r²SCAN gives orthorhombic As1 Cd1 Mn2 N1 (Cmcm) (remark: doubtful: it relaxed to a cell whose proportions differ from the given one's by over 8%) a volume of 15.8 Å³/atom.

r²SCAN predicts that rhombohedral Ga1 Sc1 Se6 Zn3 (R3m) has a volume of 23.7 Å³/atom.

r²SCAN gives monoclinic Al5 Ni1 (C2/m) a volume of 14.5 Å³/atom.

PET-OMat-S (machine-learned potential) gives trigonal Bi1 Br6 K1 Mg1 (P312) a volume of 37.2 Å³/atom.

PET-OMAD-S (machine-learned potential) gives orthorhombic Ag2 Al1 Na2 (Immm) a volume of 22.5 Å³/atom.

PET-OMat-S+D3(BJ) (machine-learned potential) predicts that monoclinic As1 Ca2 Mg2 P3 Sr2 (Cm) has a volume of 24.2 Å³/atom.

r2SCAN+D3(BJ) predicts that orthorhombic Cu2 Si1 (Immm) has a volume of 11.7 Å³/atom.

BLYP gives tetragonal Al1 In1 P2 (P-4m2) (under 2 GPa pressure) a volume of 23.8 Å³/atom.

GGA-PBEsol predicts that orthorhombic In1 Si1 Sr2 (Amm2) has a volume of 30.9 Å³/atom.

r2SCAN-L predicts that hexagonal Ag1 Cs3 Te1 (P63/m) (uniaxially strained by -0.5% along [0001]) has a volume of 48.9 Å³/atom.

r²SCAN gives monoclinic Ag1 S2 Sc1 (C2) a volume of 19.8 Å³/atom.

GGA-PBEsol gives tetragonal In1 Pd7 (I4/mmm) (uniaxially strained by +2% along [100]) a volume of 15.1 Å³/atom.

Experiment gives AgAlO2 (P63/mmc) a volume of 11.09 Å³/atom (diffraction). PET-OMAD-S+D3(BJ) (machine-learned potential) predicts that AgAlO2 (P63/mmc) has a volume of 10.7 Å³/atom.

Stillinger-Weber (force field) predicts that orthorhombic Hg2 S2 Te3 Zn3 (Imm2) has a volume of 26.7 Å³/atom.

HSE predicts that BaHfP2O8 (P-3m1) has a volume of 15.2 Å³/atom.

r²SCAN predicts that Be4Te3O (Amm2) has a volume of 19.1 Å³/atom.

r2SCAN-L predicts that orthorhombic C2 N2 Ti3 V1 (Cmmm) has a volume of 9.5 Å³/atom.

GAM gives cubic Pt1 Si1 Ti1 (F-43m) a volume of 16.8 Å³/atom.

vdW-DF-cx gives tetragonal B1 In1 Sb2 (P-4m2) (uniaxially strained by -2% along [100]) a volume of 25.9 Å³/atom.

GGA-PBEsol predicts that monoclinic Au2 Cd1 S3 Se1 Sn1 (Cm) has a volume of 23.9 Å³/atom.

LDA gives tetragonal Mo3 Nb1 (P4/mmm) a volume of 15.5 Å³/atom.

SG4 predicts that monoclinic Al1 In2 O6 Sc1 (C2/m) has a volume of 11.0 Å³/atom.

r²SCAN gives rhombohedral Mg3 O7 Zn4 (R3m) (biaxially strained by +3% in the (0001) plane) a volume of 12.3 Å³/atom.

r2SCAN+SOC gives monoclinic Au1 Ga2 In1 La1 (C2) a volume of 22.1 Å³/atom.

LDA predicts that cubic K1 Na1 Rb1 Sb1 (F-43m) has a volume of 31.4 Å³/atom.

GGA-PBEsol gives orthorhombic Al1 V1 (Cmcm) a volume of 14.1 Å³/atom.

SevenNet-l3i5 (machine-learned potential) gives tetragonal Cu2 Ga1 In1 Se4 (I-42m) a volume of 23.9 Å³/atom.

rigid-ion Morse (force field) predicts that rhombohedral Al1 Cu2 O4 Sc1 (R-3m) (1:1 superlattice) has a volume of 11.3 Å³/atom.

In experiments on O2 Si1 (P3221), the volume is 13.03 Å³/atom (diffraction). GGA-PBEsol predicts that orthorhombic O2 Si1 (Pbca) has a volume of 8.1 Å³/atom.

r2SCAN-L gives CsTiO6Cl (P312) (-2.4% biaxial strain in the (0001) plane) a volume of 15.0 Å³/atom.

GAM predicts that tetragonal Ir1 Ti2 V2 (I4/mmm) has a volume of 14.7 Å³/atom.

HSE predicts that Si5CGe4 (R3m) (-1% uniaxial strain along [0001]) has a volume of 19.0 Å³/atom.